In experiments on NaBeSb (P63/mmc), the volume is 23.10 Å³/atom (diffraction). r2SCAN meta-GGA gives NaBeSb [P6$_3$/mmc] a volume of 23.1 Å³ per atom.
DFT (PBEsol) predicts that HfSnGe$_2$O$_8$ [Cmm2] (+2.4% biaxial strain in the (010) plane) has a calculated band gap of 1.27 eV.
GFN1-xTB (tight binding) predicts that TaW$_2$MoS$_8$ [P3m1] has an elastic constant C33 of 87.38 GPa, an elastic constant C44 of 6.49 GPa and a Poisson's ratio (Hill average) of 0.302.
PET-OMat-S (machine-learned potential) predicts that W$_2$CoNi [Pmmm] has a lowest optical phonon at the zone centre (negative if imaginary) of 73.48 cm⁻¹.
DFT (PBEsol) predicts that Cd$_3$ZnTe$_2$Se$_2$ [Cmm2] (+0.5% biaxial strain in the (010) plane) has a calculated smallest direct gap of 0.332 eV.
DFT (PBE) predicts that AgHgH$_3$ [Pm$\bar{3}$m] has a density of states within about 0.2 eV of the Fermi level of 0.195 states/eV per atom.
PET-OMat-S (machine-learned potential) predicts that TaPd$_3$ [Pm$\bar{3}$m] (on the lattice of TaRh3) (remark: without LO-TO splitting) has a top optical phonon of 222 cm⁻¹.
r2SCAN meta-GGA gives HfSiC$_2$ [P3m1] a density of 7.316 g/cm³, a mean distance to the nearest neighbour of 1.972 Å, a lattice constant a of 3.303 Å, a lattice constant c of 22.16 Å and a mean distance from the Hf site to its 4 nearest neighbours of 2.122 Å.
DFT (PBE) predicts that MgFeO$_2$ [Pmmm] (+1% biaxial strain in the (001) plane, other dimensions held) has a net moment of 0.00 μB per atom.
DFT (PBE) gives VTaO$_4$ [R$\bar{3}$m] (on the lattice of LuTaO4) a net moment of 0.33 μB per atom.
MEAM (force field) gives MnFeCo$_3$Ni$_3$ [P4mm] (+2.25% biaxial strain in the (001) plane) a volume of 11.4 Å³ per atom.
PET-OMat-S (machine-learned potential) gives ZnHg3Se4 [P-43m] a longitudinal speed of sound in a polycrystal of 3.082 km/s, a transverse speed of sound in a polycrystal of 1.537 km/s and an elastic Debye temperature of 167.3 K.
DFT (PBEsol) gives FeTeSe [Pmn2$_1$] (-1.5% uniaxial strain along [010]) a lattice constant a of 3.722 Å, a lattice constant b of 4.870 Å, a lattice constant c of 5.952 Å, a density of 8.079 g/cm³, a mean distance to the nearest neighbour of 2.405 Å and a shortest distance from Fe to its first shell of neighbours of 2.374 Å.
PET-OMat-S (machine-learned potential) predicts that MgHfAs$_2$ [I$\bar{4}$2d] has an energy of formation of -0.49 eV per atom.
DFT (PBE) predicts that Mn$_6$O [P$\bar{3}$1m] (+1% uniaxial strain along [0001]) has a calculated band gap of 0.00 eV.
DFT (PBEsol) gives YSc$_2$InN$_4$ [P2/m] (+1.5% shear strain between [100] and [010]) an energy relative to the unstrained cell of 1.117 meV/atom and a shear stress of 1.954 GPa.